{"formula": "TiMoN2", "sg": "P-6m2", "case": "(11-20) surface, 5.2 Å film", "xc": "r2SCAN", "work function φ [eV]": 3.1}
{"formula": "HfZrN2", "sg": "I41/amd", "case": "(001) surface, slab thickness = 6.8 Å", "xc": "PBEsol", "work function φ [eV]": 2.4}
{"formula": "CoP", "case": "(100)-oriented film, slab thickness of about 8 Å", "xc": "PBEsol", "work function φ [eV]": 5.2}
{"formula": "Bi2O2S", "sg": "I4/mmm", "case": "(100) surface, slab thickness = 5.7 Å", "xc": "SCAN", "work function φ [eV]": 4.5}
{"formula": "LaB6", "sg": "Pm-3m", "case": "(110) surface, slab thickness = 5.8 Å", "xc": "PBE", "work function φ [eV]": 4.9, "measured": "work function = 2.5 eV (single crystal, (110) face, 298 K, clean, photoelectron spectroscopy)"}
{"formula": "CeLaTe6", "sg": "Amm2", "case": "2D sheet, thickness 1 layer", "xc": "PBE+D3(BJ)", "work function φ [eV]": 4.8}
{"formula": "TaAl", "case": "(110) film, about 12 Å thick ({100} on the underlying cubic axes), with Co for the outermost Al", "xc": "PBEsol", "work function φ [eV]": 4.2}
{"formula": "B2 NiAl", "case": "(110) surface, slab thickness = 16.4 Å", "xc": "revPBE", "work function φ [eV]": 4.5, "measured": "work function = 4.81 eV (CsCl structure (B2), (110) face, photoemission low-energy cutoff)"}